DFT results

Task: estimate the DFT (PBE) result for a neutral Ba vacancy in Ba2YNbO6 (Fm-3m) (30-atom cell) (remark: doubtful: the moment doesn't fit the electron count, so bands are partly filled on this k-mesh).
Answer: total spin moment per cell 1.555 μ_B and highest spin magnetic moment among all atomic sites 0.184 μ_B

Q: What does r2SCAN+rVV10 give for the (11-20) surface of NiTeSe (P3m1) (9.2 Å film)?
A: The electronic DOS in a window of about ±0.2 eV centered on the Fermi energy is 0.442 states/eV per atom.

Task: estimate the r2SCAN meta-GGA result for Pb substituting for Mo (next to 4 Mo and 4 W) in WMo2 (C2/m) (1 in 24) (remark: doubtful: it includes the strain energy of another functional's geometry).
Answer: energy of substitution 2.8 eV

Q: What does DFT (PBE) give for fcc silver?
A: The cell volume per atom is 18 Å3/atom.
In experiments on it, the volume is 17.06 Å³/atom (diffraction).

Task: estimate the DFT-LDA result for a (110) slab of Fe2NiNO (I4mm) (t_film = 4.0 Å).
Answer: electronic DOS in a window of about ±0.2 eV centered on the Fermi energy 0.907 states/eV per atom, spin polarization near the Fermi level -58.27 % and highest spin magnetic moment among all atomic sites 3.320 μ_B

Task: estimate the optB88-vdW result for SnSiGe2 (P3m1).
Answer: electronic DOS in a window of about ±0.2 eV centered on the Fermi energy 0.038 states/eV per atom

Q: What does DFT (PBEsol) give for YScTa2O8 (P2)?
A: The average nearest-neighbor distance around Ta (CN = 6) is 2.005 angstrom.

Task: estimate the DFT-LDA result for a (11-20) slab of InAlO3 (R3m) (t_film = 8.1 Å).
Answer: electron affinity 5.3 eV

Q: What does PET-OMat-S (machine-learned potential) give for a neutral Nb vacancy in C15 NbCr2 (Fd-3m) (24-atom cell, Nb-rich)?
A: The formation energy is 4.1 eV.

Q: What does r2SCAN meta-GGA give for Lu2TaNbO8 (I-4m2)?
A: The density ρ is 7.362 g/cm3, the mean NN distance is 1.909 angstrom, the a is 7.159 angstrom, the c-axis lattice parameter is 6.617 angstrom, the average nearest-neighbor distance around Nb (CN = 4) is 1.842 angstrom and the average nearest-neighbor distance around Ta (CN = 4) is 1.849 angstrom.

Q: What does DFT-LDA give for beta-germanium nitride (P63/m)?
A: The computed largest Eg near the Fermi energy is 2.075 eV and the computed energy separation between the highest filled and lowest empty states is 2.075 eV.

Q: What does DFT (PBEsol) give for a (001) slab of ordered Mg0.8Zn0.2O (Immm) (t_film = 14.9 Å)?
A: The computed minimum direct band gap is 1.864 eV.